DFT results

| Crystal | Space group | System | Functional | Remark | Result | measured |
|---|---|---|---|---|---|---|
| calcite-type VBO₃ | - | opposite spins on successive (0001) layers | AM05 | - | largest local spin magnetic moment μ_spin 1.799 μB | - |
| Li₅FeGe₂O₈ | #5 | - | r2SCAN | - | largest local spin magnetic moment μ_spin 4.040 μB | - |
| Gd₂Co₃OsGe₄ | #115 | - | PBE+U | - | largest local spin magnetic moment μ_spin 6.910 μB | - |
| Mn2Sb2O5 | P-3m1 | at 4.5 GPa | MS2 | - | largest local spin magnetic moment μ_spin 4.474 μB | - |
| LiCuNiO₂ | #62 | - | r2SCAN | - | largest local spin magnetic moment μ_spin 1.040 μB | - |
| BaCoInF₇ | #15 | - | PBE+U | - | largest local spin magnetic moment μ_spin 2.780 μB | - |
| NaMnO₂ | #2 | biaxially strained by -3.6% in the (001) plane | PBE+U | - | largest local spin magnetic moment μ_spin 3.748 μB | unstrained NaMnO2 (P-1): ordered moment = 2.92 μB (for Mn, neutron powder diffraction) |
| NiAs-type MnSe | P63/mmc | - | LDA | - | largest local spin magnetic moment μ_spin 4.144 μB | - |
| NaVGe2O6 | C2/c | - | PBE+U | - | largest local spin magnetic moment μ_spin 1.900 μB | - |
| Ge₂MoCrTe₆ | - | isolated sheet | HSE06 | - | largest local spin magnetic moment μ_spin 3.495 μB | - |
| Zr3Co3Ge2Si | P-6 | - | PBEsol | doubtful | largest local spin magnetic moment μ_spin 0.172 μB | - |
| CsMnCl₃ | #166 | uniaxially strained by -1.5% along [11̄00] | PBEsol | not the ground state | largest local spin magnetic moment μ_spin 4.420 μB; strain energy per atom 0.700 meV/atom; axial stress under uniaxial loading (tensile positive) -0.481 GPa | - |
| PbNdV₂O₅ | #123 | - | PBEsol | - | largest local spin magnetic moment μ_spin 2.953 μB | - |
| Co₂Pd₃Sb₂ | #72 | - | PBE | - | largest local spin magnetic moment μ_spin 0.000 μB | - |
| Lu₂Ni₂O₅ | #55 | - | r2SCAN | - | largest local spin magnetic moment μ_spin 1.580 μB | - |
| Cs₃Mn₈O₁₇ | #12 | - | r2SCAN | - | largest local spin magnetic moment μ_spin 3.200 μB | - |
| Mn₂P₂S₃Se₃ | #146 | biaxially strained by -0.5% in the (0001) plane | rev-vdW-DF2 | - | largest local spin magnetic moment μ_spin 4.133 μB; strain energy per atom 0.473 meV/atom; mean biaxial stress (tension positive) -0.630 GPa | unstrained MnPS1.5Se1.5 (alloy, layered rhombohedral, MnPSe3 type, R-3): ordered moment = 4.37 μB (for Mn, 15 K, neutron magnetic PDF) |
| BiCr₆SbO₁₂ | #216 | - | r2SCAN | - | largest local spin magnetic moment μ_spin 3.220 μB | - |
| LuNi₃Al₉ | #155 | - | PBE | - | largest local spin magnetic moment μ_spin 0.000 μB | - |
| NiO | #166 | - | PW91+U | - | largest local spin magnetic moment μ_spin 1.707 μB | ordered moment = 1.8 μB (NaCl type, rhombohedrally distorted, for Ni) |
| NaMnPbO₄ | #63 | - | PBE+U | - | largest local spin magnetic moment μ_spin 2.010 μB | - |
| RuBr₃ | - | isolated sheet | HSEsol | - | largest local spin magnetic moment μ_spin 0.802 μB | - |
| CuVP₂O₈ | #11 | - | r2SCAN | - | largest local spin magnetic moment μ_spin 1.060 μB | - |
| NaCrAs₂O₇ | #4 | - | PBE+U | - | largest local spin magnetic moment μ_spin 2.930 μB | - |
| Eu₂CdZn | #123 | - | r2SCAN | - | largest local spin magnetic moment μ_spin 6.515 μB | - |
| Eu₅Co₂C₆ | #166 | - | PBE+U | - | largest local spin magnetic moment μ_spin 6.880 μB | - |
| LuScMn4O8 | C2/m | - | HSEsol | not the ground state | largest local spin magnetic moment μ_spin 3.747 μB | - |
| La₂RuAlO₆ | #123 | - | HSE06 | doubtful | largest local spin magnetic moment μ_spin 0.761 μB | - |
| Cs2MnNiF6 | R3m | - | r2SCAN | - | largest local spin magnetic moment μ_spin 4.600 μB | - |
| Mo₃VS₇Se | #156 | biaxially strained by -0.5% in the (0001) plane | HSE06 | - | largest local spin magnetic moment μ_spin 1.157 μB | - |
| SbCrNbO₆ | #150 | - | PBE+U | - | largest local spin magnetic moment μ_spin 3.710 μB | - |
| CdCo₂GeO₅ | #129 | - | r2SCAN | - | largest local spin magnetic moment μ_spin 2.690 μB | - |